InTe (I4/mcm, No. 140) | PBE | volume per atom 34 Å^3/atom; vs measured: InTe (Fm-3m): volume = 29.22 Å³/atom (diffraction)
YSc2In2N5 (R-3m) | PET-MAD-S 1.6 (machine-learned potential) | volume per atom 12 Å^3/atom